First-principles data

| Crystal | Symmetry | experimental value | Functional | Result |
|---|---|---|---|---|
| monoclinic Cd2Si2As3P | C2 | - | HSE | calculated minimum direct band gap 1.73 eV; calculated electronic band gap E_g with SOC included 1.70 eV |
| rhombohedral BaSe | R3m | BaSe (Fm-3m): formation enthalpy = -89 kcal/mol (298.15 K) | r²SCAN+rVV10 | E_form -2.31 eV atom⁻¹ |
| monoclinic NbCl5 | P2_1/c | NbCl5 (C2/m): band gap = 2.7 eV | HSE | calculated VBM–CBM gap 3.44 eV |
| cubic HfFe4Pt | F-43m | - | r²SCAN | magnetic moment 1.61 μ_B/atom |
| monoclinic Ag3InCl7 | Cm | - | r²SCAN+rVV10 | main component V_zz of the EFG tensor at In 8.55 ×10²¹ V/m²; In quadrupolar asymmetry parameter η_Q 0.17; magnitude of the In quadrupole coupling constant 160 MHz; highest NQR transition frequency for In 26.5 MHz |
| monoclinic Zr2IrGe2 | C2/m | - | r²SCAN | average interband ε₂ between 800 and 2500 nm 28 |
| rhombohedral RaTa2V2O11 | R-3m | - | r²SCAN + spin-orbit coupling | spin-splitting energy ΔE (VB) 0.00 meV; valence-band spin-splitting strength α_v 0.00 eV Å; SOC-induced conduction-band spin splitting 0.00 meV; conduction-band spin-splitting constant α 0.00 eV Å |
| ZnMnPa2O8 | C2 | - | r²SCAN | calculated VBM–CBM gap 2.05 eV |
| Cr3MnAs4 | P2/m | - | r²SCAN | As 4p PDOS per atom integrated over occupied states 3.9; E_F-referenced center of mass of the occupied As 4p partial DOS -3.38 eV |
| orthorhombic Ca3Pd2Al2 | Pbcm | - | r²SCAN | Pd 4d PDOS per atom integrated over occupied states 9.5; E_F-referenced center of mass of the occupied Pd 4d partial DOS -3.30 eV; Al 3p PDOS per atom integrated over occupied states 2.8; E_F-referenced center of mass of the occupied Al 3p partial DOS -1.77 eV |
| monoclinic HgC4N3H5Cl2 | P2_1/m | - | r²SCAN+rVV10 | Hg 5d PDOS per atom integrated over occupied states 10; normalized first moment of the occupied Hg 5d projected density of states about the VBM -5.52 eV; C 2p PDOS per atom integrated over occupied states 2.6; normalized first moment of the occupied C 2p projected density of states about the VBM -5.48 eV; N 2p PDOS per atom integrated over occupied states 3.9; normalized first moment of the occupied N 2p projected density of states about the VBM -4.70 eV |
| NaNd4N2I7 | Pna21 | - | r²SCAN+rVV10 | electron density-of-states effective mass 8.6 m_0; 300 K effective density of conduction-band states N_C 6.3e+20 per cm³; energy offset of the second conduction band from the first 0.00 eV; m_h 0.91 m_0; effective hole mass for density of states calculations 1.2 m_0; effective valence band density of states (300 K) 3.2e+19 per cm³ |
| Ho2In | P63/mmc | - | r²SCAN | compression modulus 60 GPa |
| RbLaNb2O7 | Imma | - | r²SCAN | energy separation ΔE to the next valence band 0.01 eV |
| monoclinic Sr2YMoO6 | C2/m | - | r²SCAN+U | magnetic moment 0.00 μ_B/atom |
| tetragonal Sr2RhZn4Ga3 | P-4m2 | - | r²SCAN | real part of the dielectric function at 633 nm -6.0; Im(ε) at 633 nm 16 |
| orthorhombic Yb3Cu4Si4 | Immm | - | r²SCAN | Si–Si nearest-neighbor distance 2.38 Å; closest Cu–Si contact distance 2.44 Å; closest Yb–Si contact distance 2.92 Å |
| orthorhombic ScZr2Bi | Cmcm | - | r²SCAN | C_abs/V of a small sphere in water (400–700 nm) 13 μm²/μm³; C_abs/V of a small sphere in water (700–1350 nm) 5.8 μm²/μm³ |
| cubic CrIr3 | Pm-3m | - | r²SCAN | elastic stiffness C11 531 GPa; elastic stiffness C12 208 GPa; elastic stiffness C44 268 GPa |
| La8Ge3SbTe4 | R-3m | - | r²SCAN+rVV10 | closest La–Ge contact distance 3.09 Å; closest La–Sb contact distance 3.18 Å; closest La–Te contact distance 3.24 Å |
| monoclinic YScAl3Si2 | Cm | - | r²SCAN | real part of the dielectric function at 633 nm 3.9; Im(ε) at 633 nm 28 |
| orthorhombic FeAl2TeO8 | Cmmm | - | r²SCAN+U | volume 9.5 Å³/atom |
| orthorhombic FrY2F7 | Cmmm | - | HSE | calculated minimum direct band gap 8.70 eV; calculated electronic band gap E_g with SOC included 8.12 eV; calculated E_g^dir (with SOC) 8.36 eV |
| monoclinic CaYRhGe2 | C2/m | - | r²SCAN | Y 4d PDOS per atom integrated over occupied states 2.0; E_F-referenced center of mass of the occupied Y 4d partial DOS -2.29 eV; Rh 4d PDOS per atom integrated over occupied states 8.5; E_F-referenced center of mass of the occupied Rh 4d partial DOS -2.56 eV; Ge 4s PDOS per atom integrated over occupied states 1.5; E_F-referenced center of mass of the occupied Ge 4s partial DOS -8.74 eV |
| tetragonal BaNb2O6 | P4/m | BaNb2O6 (C2221): band gap = 3.77 eV (powder, diffuse reflectance) | r²SCAN | r2SCAN E_g w/o SOC 2.31 eV |
| monoclinic KPrP4O12 | P2_1 | - | r²SCAN shifted to the HSE06 gap | static refractive index n(0) 1.59; optical permittivity ε_opt 2.53; optical constant n at 589 nm 1.60; long-wavelength birefringence 0.009; refractive-index anisotropy at 589 nm 0.009; Abbe no. 77 |
| triclinic Rb2Cu(H2P2O7)2·2H2O | P-1 | - | r²SCAN+U | E_form -1.88 eV atom⁻¹ |
| monoclinic CaAsO2Cl | P2_1/m | - | r²SCAN | volume 17.9 Å³/atom |
| triclinic Bi4Mg(P2O7)4 | P1 | - | HSE | calculated minimum direct band gap 1.24 eV; calculated electronic band gap E_g with SOC included 1.20 eV; calculated E_g^dir (with SOC) 1.26 eV |
| monoclinic BaCaP4O12 | P2_1/c | - | r²SCAN | hole eff. mass (b direction) 16 m_0 |
| Mn(CO3)2 | P21/c | - | r²SCAN+U | elastic stiffness C11 206 GPa; elastic stiffness C12 26.1 GPa; elastic stiffness C13 30.2 GPa; elastic stiffness C22 42.6 GPa; elastic stiffness C23 52.4 GPa; elastic stiffness C33 142 GPa |
| BaLaCoNbO6 | P1 | - | r²SCAN+U | closest Nb–O contact distance 1.96 Å; closest Co–O contact distance 2.10 Å; closest La–O contact distance 2.44 Å; closest Ba–O contact distance 2.63 Å |